| formula | symmetry | observed | method | result |
|---|---|---|---|---|
| CrSr2N3 | P-1 | - | DFT (PBE) | magnetic moment 0.00 μB per atom |
| Hg2SrBaO4 | C2/m | - | r2SCAN meta-GGA | magnetic moment 0.00 μB per atom |
| Yb2Ta2WGe4 | P21/c | - | r2SCAN meta-GGA | volume per atom 18.0 Å³/atom |
| BaPbHgF6 | P-6 | - | r2SCAN meta-GGA | volume per atom 15.1 Å³/atom |
| Ba4Se3Cl2 | R-3m | - | r2SCAN meta-GGA | ρ 4.46 g/cm3; ΔE vs. competing phases 23 meV atom⁻¹; cohesive energy 4.59 eV atom⁻¹ |
| AlPtHfLi | F-43m | - | DFT (PBE) | E_f -0.87 eV atom⁻¹ |
| SnMnIr2 | Fm-3m | - | r2SCAN meta-GGA | volume per atom 15.5 Å³/atom |
| Al3BC3 | P6_3/m | - | r2SCAN meta-GGA | theoretical direct gap Eg^dir 1.75 eV |
| K2BeS2O8 | P1 | - | HSE06 hybrid DFT | volume per atom 15.3 Å³/atom |
| Mo5Ge3C | P6_3/mcm | - | r2SCAN meta-GGA | magnetic moment 0.00 μB per atom |
| Mn2SrSiP | P4/mmm | - | r2SCAN meta-GGA | theoretical bandgap 0.00 eV |
| Co3Li6I14 | P-1 | - | r²SCAN+rVV10 | volume per atom 29.2 Å³/atom |
| PrKTe4 | P4/nbm | volume 34.89 Å³/atom (diffraction) | r2SCAN meta-GGA | volume per atom 36.0 Å³/atom |
| Li3RbBr4 | Cmc2_1 | - | r²SCAN+rVV10 | magnetic moment 0.00 μB per atom |
| Ac4Ca5C2 | Immm | - | r²SCAN+rVV10 | ρ 4.40 g/cm3; cohesive energy 3.82 eV atom⁻¹ |
| Sc2Os | I4/mmm | - | r2SCAN meta-GGA | ρ 7.67 g/cm3; cohesive energy 5.83 eV atom⁻¹; total density of states (TDOS) at EF 0.31 per eV per atom |